LiCuInAlTeS3 in P1 was studied in DFT-r2SCAN, where its calculated band-gap energy equals 1.66 eV.
MgZn4S5 in I-4 was studied in DFT (LDA), where its elastic stiffness coefficient c13 equals 74.70 GPa, its elastic stiffness coefficient c33 equals 109.6 GPa, its elastic stiffness coefficient c44 equals 41.04 GPa, its isotropic Poisson ratio (VRH) equals 0.348, its polycrystalline longitudinal sound velocity equals 5.705 km/s and its aggregate shear-wave velocity VS equals 2.753 km/s.
Within DFT-r2SCAN, NaGeP in R3m is found to have a hole eff. mass (directional harmonic avg.) of 0.449 m_0.
Within PET-OMat-S (machine-learned potential), CdHgTe2 in P-4m2 is found to have a ΔH_mix relative to CdTe (F-43m) and HgTe (F-43m) of 5.218 meV/atom.
Within DFT-r2SCAN, Ag2CdGeSe3Te in Cm (-0.8% (010) biaxial strain) is found to have a longest center-to-vertex distance in the Te coordination polyhedron of 2.823 Å and a strain perpendicular to the (010) plane of 0.839 %.
Within DFT-PBEsol, ZrTi2O in Cmmm is found to have a density of states N(E) averaged over approximately EF ± 0.2 eV of 0.634 states/eV per atom and a ⟨vF⟩ of 2.923 10⁵ m/s.
CrW2CN2 in C2 (at a pressure of 5 GPa) was studied in DFT (LDA), where its calculated band-gap energy equals 0.00 eV.
La2Pd2SiAs in P-6m2 was studied in DFT-PBEsol, where its calculated band-gap energy equals 0.00 eV.
Within TM, Si2SeO3 in C2 is found to have a hole eff. mass (directional harmonic avg.) of 2.406 m_0.
BaSrHf2O6 in R3 (strained +0.75% in shear between [0001] and [11-20]) was studied in DFT-r2SCAN, where its mean nearest-neighbour distance equals 2.150 Å, its distance from strontium to the closest atom in its first coordination shell equals 2.451 Å and its longest center-to-vertex distance in the Sr coordination polyhedron equals 2.620 Å.
Within DFT-r2SCAN, TiGeSi in Fdd2 is found to have an E_f of -0.44 eV atom⁻¹.
Mg3CdO4 in Cmmm was studied in DFT-PBEsol, where its E_f equals -2.28 eV atom⁻¹.
Within HISS, BaPbO3 in R3m is found to have a cell volume per atom of 15.2 A^3/atom. Experiment gives BaPbO3 (C2/m) a volume of 15.47 Å³/atom (diffraction).
Within DFT (LDA), CsScS2 in P6_3/mmc (-1.5% uniaxial strain parallel to [1-100]) is found to have a cell volume per atom of 23.9 A^3/atom.
Ti3Zn2CuGa6 in C2/m was studied in DFT-HSE06, where its cell volume per atom equals 14.8 A^3/atom.
PtNiCu2Al4 in Pmmm was studied in DFT (LDA), where its density of states N(E) averaged over approximately EF ± 0.2 eV equals 0.235 states/eV per atom.
Cd4ZnSe2Te3 in R3m was studied in DFT-PBEsol, where its bulk modulus K equals 46 GPa.
Ca2PdO4 in Cmmm was studied in r²SCAN+D3(BJ) (remark: doubtful), where its hole eff. mass (directional harmonic avg.) equals 1.612 m_0.
NbTi2Ru3 in P4/mmm was studied in DFT-r2SCAN (remark: without LO-TO splitting), where its highest optical phonon frequency at Γ equals 328 1/cm.
Within vdW-DF2, SrAu2GaSn in I-4m2 (remark: doubtful: it relaxed to a cell whose proportions differ from the given one's by over 8%) is found to have a cell volume per atom of 27.3 A^3/atom.
Within DFT-r2SCAN, Mg2ZnCu2O5 in Imm2 (with the lattice vectors of Mg2ZnCd2O5) is found to have a mean nearest-neighbour distance of 2.045 Å and a ⟨dNN⟩ (Cu site, 4-fold coordination) of 2.063 Å.
Cs2NaInBr6 in Fm-3m was studied in MACE-MPA-0 (machine-learned potential), where its cell volume per atom equals 36.9 A^3/atom.
MgHf3N in Pm-3m was studied in DFT (LDA) (remark: without LO-TO splitting), where its highest optical phonon frequency at Γ equals 568 1/cm.
LaAu5F8 in I-4m2 (with the lattice vectors of LaAg5F8) was studied in DFT-r2SCAN, where its lowest zone-centre optic mode frequency (negative when imaginary) equals -150.5 1/cm.